Mg3Pb4Se7 in C2/m by HSE => lattice constant a 18.07 Å, lattice constant b 4.171 Å, lattice constant c 10.40 Å, density 6.682 g/cm³, mean distance to the nearest neighbour 2.814 Å, β of the conventional cell 112.7 °
Zn3Se2Te in F222, no. 22 by DD-r2SCANH => calculated band gap 2.32 eV
TiRh in Cmcm, no. 63 by GGA-PBEsol => calculated band gap 0.00 eV [measured: TiRh (phase not stated): band gap 0 eV (a metal, no gap)]
Ti3Fe5RuSiGe2 in Cm by r²SCAN => hole mass (harmonic mean over directions) 0.369 m_e, shear modulus (Hill average) 148.6 GPa, Young's modulus (Hill average) 369.2 GPa, energy of mixing from Ti3Fe5RuSi3 and Ti3Fe5RuGe3 in the Imm2 structure 1.597 meV/atom, Poisson's ratio (Hill average) 0.243, longitudinal speed of sound in a polycrystal 7.371 km/s
InAl3PAs3 in Pmm2, no. 25, Zn_Al defect (site 3 of 3), 1 in every 12 substituted by HSE (remark: doubtful: it includes the strain energy of another functional's geometry) => substitution energy 1.63 eV
anatase-type ZrO2 (110) in I4_1/amd, no. 141, t_film = 7.1 Å by HSE06@PBE => calculated band gap 5.19 eV [measured: bulk ZrO2 (P21/c): band gap 5.5 eV]
CuHgInTe3 in Cm, no. 8 by r²SCAN => shortest distance between two atoms 2.579 Å
Cu2In2Sb in C2/m, (010) surface, 11.5 Å film by DFT-LDA (remark: doubtful: it includes the strain energy of another functional's geometry) => surface energy 0.80 J/m²